Formula & Symmetry & Case & experiment & Method & Volume [Å³ per atom] \\
\hline
Ru2Pt & Immm & - & - & PBEsol & 13.9 \\
Ta3VS10 & Cm & - & - & PET-MAD-S 1.6 (machine-learned potential) & 25.3 \\
Sb2IrCoO6 & P4mm & - & - & rev-vdW-DF2 & 12.6 \\
rutile ZnF2 & P42/mnm & uniaxially strained by -1.5% along [001] & unstrained ZnF2 (P42/mnm): volume 11.56 Å³/atom (diffraction) & PBE+D3 & 11.9 \\